Formula; Symmetry; System; measured; Functional; Remark; Result
Hf3SnSe2S6; -; sheet; -; PBE; -; WF 6.28 eV
SiGe; #6; uniaxially strained by +0.8% along [010]; -; PBE; -; "first-shell Si bond distance (max.) 2.453 angstrom; strain averaged over the two transverse directions -0.132 %"
CaIn intermetallic; #221; -; -; PBE; -; volume 29.3 Å³ per atom
vanadium(II) selenide; #63; under biaxial strain of +2% in the (001) plane; -; PBEsol; -; magnetization M 0.00 μB per atom
Ga2NP; Pm; +2% biaxial strain in the (100) plane, other dimensions held; -; PBEsol; -; "total energy per atom referenced to zero strain 10.35 meV atom⁻¹; avg. in-plane stress (+ = tension) 5.217 GPa"
Fe2PCl; #99; uniaxially strained by -2% along [110]; -; r2SCAN+rVV10; -; "density of electronic states g(E) within roughly 0.2 eV on either side of the Fermi level 0.495 states/eV per atom; average electron speed at the Fermi level 3.254 10⁵ m/s; spin polarisation in the vicinity of the Fermi level 8.77 %; max. atomic spin moment ms 2.559 μB"
scandium gallium zinc oxide ScGaZnO4; #160; uniaxially strained by -1.5% along [11-20]; -; PBE; -; volume 11.6 Å³ per atom
tantalum niobium nitride Ta5NbN6; #146; under an applied pressure of 12 GPa; -; MACE-MPA-0 (machine-learned potential); doubtful: it relaxed to a cell whose proportions differ from the given one's by over 8%; volume 12.1 Å³ per atom
WZ aluminium arsenide; -; -; AlAs (F-43m): shear modulus = 42.4 GPa, Young's modulus = 116 GPa; SCAN; -; "Hill-averaged shear modulus GH 43.98 GPa; E_VRH 110.8 GPa; single-crystal elastic constant C11 141.8 GPa; single-crystal elastic constant C12 51.76 GPa; single-crystal elastic constant C13 35.26 GPa"
magnesium zinc selenide MgZn5Se6; #156; -; -; HSE06@PBE; -; calculated Eg 2.64 eV
lithium niobium selenide Li2NbSe2; #115; -; -; r2SCAN; -; volume 21.1 Å³ per atom
Fe3Cu5 intermetallic; #99; -; -; PBE; -; "density of electronic states g(E) within roughly 0.2 eV on either side of the Fermi level 0.605 states/eV per atom; spin polarisation in the vicinity of the Fermi level -50.26 %; max. atomic spin moment ms 2.642 μB"
iron nickel silicide Fe2NiSi; #216; under an applied pressure of 20 GPa; -; MS2; -; "density of electronic states g(E) within roughly 0.2 eV on either side of the Fermi level 0.575 states/eV per atom; average electron speed at the Fermi level 4.113 10⁵ m/s; spin polarisation in the vicinity of the Fermi level -30.60 %; max. atomic spin moment ms 2.533 μB"
2H-tungsten(IV) selenide; -; under biaxial strain of -0.75% in the (0001) plane; -; rev-vdW-DF2; -; lattice strain perpendicular to the (0001) planes 0.339 %
TiCoNiAl intermetallic; #99; -; -; PBE; -; "density of electronic states g(E) within roughly 0.2 eV on either side of the Fermi level 0.799 states/eV per atom; average electron speed at the Fermi level 2.616 10⁵ m/s; spin polarisation in the vicinity of the Fermi level 9.05 %; max. atomic spin moment ms 0.698 μB; free-carrier plasma energy averaged over all directions 3.864 eV; basal-plane Drude plasma energy ħω_p 3.940 eV"
titanium niobium germanide TiNbGe4; #22; -; -; PBEsol; -; formation enthalpy -0.49 eV atom⁻¹
CdMnTe2; Cmmm; +2% biaxial strain in the (100) plane; unstrained CdMnTe2 (alloy, F-43m): band gap = 2.2 eV (293 K, optical absorption edge); PBE; -; calculated Eg 0.00 eV
barium strontium tin oxide Ba3SrSn4O12; #25; uniaxially strained by -1.2% along [100]; -; PBEsol; -; "total energy per atom referenced to zero strain 1.571 meV atom⁻¹; uniaxial stress σ (positive in tension) -2.891 GPa"
TlAlPAs; #156; -; -; r2SCAN; -; "Hill-averaged shear modulus GH 33.19 GPa; E_VRH 84.97 GPa; single-crystal elastic constant C11 111.7 GPa; single-crystal elastic constant C12 44.78 GPa; single-crystal elastic constant C13 32.60 GPa; single-crystal elastic constant C33 136.4 GPa"
indium gallium oxide InGaO3; #161; -; InGaO3 (P63/mmc): volume = 11.42 Å³/atom (diffraction); MACE-MPA-0 (machine-learned potential); -; volume 11.4 Å³ per atom
barium strontium hafnium oxide Ba2SrHf3O9; #38; in the unit cell of Ba2SrTi3O9; -; PBE; -; effective mass of electrons 0.43 m_0
HfTiNi2Sn2 intermetallic; #31; under biaxial strain of +3% in the (100) plane; -; r2SCAN; -; calculated Eg 0.28 eV
SnSiO4; #216; -; -; MACE-MPA-0 (machine-learned potential); without LO-TO splitting; maximum zone-center phonon frequency (no LO-TO splitting) 1032 1/cm
Pb2HfTiO6; P4/mmm; -; -; r2SCAN+rVV10; -; calculated Eg^dir 1.976 eV